Simulation summary

When Ba3AlF9 in Pnma is calculated with r2SCAN shifted to the HSE06 gap, the onset of direct absorption at 1 per μm is 9.35 eV, the computed onset above band gap is 0.40 eV, the onset of direct absorption at 10 per μm is 10.15 eV, the direct absorption at 589 nm is 0.00 per μm and the efficiency of an ideal solar cell 0.5 μm thick by direct absorption is 0.0 %.
When RbFe2S3 in Cmcm is calculated with DFT (r2SCAN), the field gradient Vzz (Rb) is 0.92 ×10²¹ V/m², the field gradient's asymmetry (Rb) is 0.18, the quadrupole coupling size (Rb) is 2.96 MHz, the highest NQR line (Rb) is 1.49 MHz, the field gradient Vzz (Fe) is 3.05 ×10²¹ V/m² and the field gradient's asymmetry (Fe) is 0.49.
We ran r2SCAN shifted to the HSE06 gap on Li2HgZnCl6 in R3 and found that its onset of direct absorption at 1 per μm is 3.75 eV, its computed onset above band gap is 0.18 eV, its onset of direct absorption at 10 per μm is 4.28 eV, its direct absorption at 589 nm is 0.00 per μm and its efficiency of an ideal solar cell 0.5 μm thick by direct absorption is 0.6 %.
We ran hybrid DFT (HSE06) on CdOH in C2/m and found that its computed band gap is 1.0 eV.
We ran r2SCAN+rVV10 on MgSn2Te3 in Fddd and found that its nearest neighbours (Mg–Te) is 3.00 Å and its nearest neighbours (Sn–Te) is 3.11 Å.
When PdCr6S8 in R-3 is calculated with DFT (r2SCAN), the electron mass (in the ab plane) is 3.9 m_e and the electron mass (along c) is 5.7 m_e.
When Y4Ir7Ge6 in Im-3m is calculated with DFT (r2SCAN), the permittivity at 633 nm (ε1) is 22 and the permittivity at 633 nm (ε2) is 16.
When La2YMgCo in P4/mmm is calculated with DFT (r2SCAN), the plasma frequency is 3.46 eV, the rms Fermi velocity is 3.07 ×10⁵ m/s, the resistivity times mean free path is 14.0 ×10⁻¹⁶ Ω m², the lowest plasma frequency is 3.43 eV, the highest plasma frequency is 3.47 eV and the resistivity times mean free path along best axis is 13.8 ×10⁻¹⁶ Ω m².
When CsEuFeO3 in Cmcm is calculated with r2SCAN+U, the magnetic moment is 0.3 μB/atom.
We ran DFT (r2SCAN) on HfZr3Nb in P-1 and found that its nearest neighbours (Nb–Nb) is 2.69 Å, its nearest neighbours (Zr–Nb) is 2.92 Å, its nearest neighbours (Hf–Hf) is 3.00 Å and its nearest neighbours (Zr–Zr) is 3.00 Å.
We ran r2SCAN+rVV10 on Ni5SiTe2 in I4/mmm and found that its electrons per atom (filled shells, Ni 3d) is 8.9, its band centre from the Fermi level (filled shells, Ni 3d) is -2.35 eV, its electrons per atom (filled shells, Si 3p) is 3.1, its band centre from the Fermi level (filled shells, Si 3p) is -5.21 eV, its electrons per atom (filled shells, Te 5s) is 1.9 and its band centre from the Fermi level (filled shells, Te 5s) is -12.06 eV.
We ran DFT (r2SCAN) on VPd5Pt6 in Cmmm and found that its absorption of a small sphere in water (400 to 700 nm) is 9.6 μm²/μm³ and its absorption of a small sphere in water (700 to 1350 nm) is 2.1 μm²/μm³.
When UPdGe in Pnma is calculated with DFT (r2SCAN), the resistivity times mean free path along worst axis is 75.7 ×10⁻¹⁶ Ω m².
When CaLaGa3S7 in P21 is calculated with DFT (r2SCAN), the electron mass (at 10° from a) is 0.68 m_e, the electron mass (along b) is 0.81 m_e and the electron mass (at 10° from the normal to the ab plane) is 1.0 m_e.
We ran r2SCAN+U on Ag2FeO4 in Fddd and found that its bulk modulus is 88 GPa.
We ran DFT (r2SCAN) on BaAu12Al6 in R-3m and found that its interband ε2 (0.5 eV) is 147, its interband ε2 (0.75 eV) is 88, its interband ε2 (1 eV) is 59, its interband ε2 (1.25 eV) is 34, its interband ε2 (1.5 eV) is 24 and its interband ε2 (2 eV) is 14.
We ran DFT (r2SCAN) on Y6AgS5 in C2/m and found that its mean Bader charge (Ag) is -1.93 e, its mean Bader charge (Y) is 1.73 e and its mean Bader charge (S) is -1.69 e.
When C3H8N10O4 in P-1 is calculated with r2SCAN+rVV10, the electron mass (at 10° from b) is 2.8 m_e and the electron mass (along a) is 6.6 m_e.
When C26H48Cl2P2Pd in P1 is calculated with r2SCAN+rVV10, the formation energy is -0.2 eV/atom.
We ran r2SCAN shifted to the HSE06 gap on NaGaAs in C2/m and found that its refractive index at 589 nm (at 16° from c) is 3.47, its refractive index at 589 nm (along b) is 3.61 and its refractive index at 589 nm (at 26° from a) is 3.76.
When SrCaMg2Ni in P4/mmm is calculated with DFT (r2SCAN), the width of hyperbolic range is 0.00 eV and the mean interband ε2 from 800 to 2500 nm is 20.
When LaAgZn2Al in Imm2 is calculated with DFT (r2SCAN), the interband ε2 (3 eV) is 7.2 and the interband ε2 (5 eV) is 7.4.
We ran DFT (r2SCAN) on Y8C3NS4 in R-3m (remark: metallic, and in good metals electrons carry most of the heat) and found that its electronic thermal conductivity by Wiedemann Franz at 300 K is 31 W/(m K), its bulk over shear modulus is 1.39, its longitudinal sound speed is 6.75 km/s, its transverse sound speed is 4.09 km/s, its mean sound speed is 4.52 km/s, its Debye temperature is 507 K and its minimum lattice thermal conductivity is 1.2 W/(m K).
When CdSnAs2 in P-4m2 is calculated with r2SCAN+rVV10, the computed band gap is 0.0 eV. In experiments on CdSnAs2 (I-42d), the band gap is 0.26 eV.